Calculated properties

Calculations on cubic rubidium tetrahydridoborate (F-43m) with vdW-DF3-opt2 yield a mean atomic volume of 13.4 Å^3/atom.
With HSE06, we obtain for hexaindium heptasulfide (P2<sub>1</sub>/m) a mean atomic volume of 23.5 Å^3/atom. Experiment gives it a volume of 22.86 Å³/atom (diffraction).
With revPBE, we obtain for alpha-zinc molybdenum oxide a mean atomic volume of 15.8 Å^3/atom. When it is measured, the volume is 14.27 Å³/atom (diffraction).
Calculations on cotunnite-type barium dibromide with HSE06 yield a mean atomic volume of 35.0 Å^3/atom. In the lab, it shows a volume of 33.90 Å³/atom (diffraction).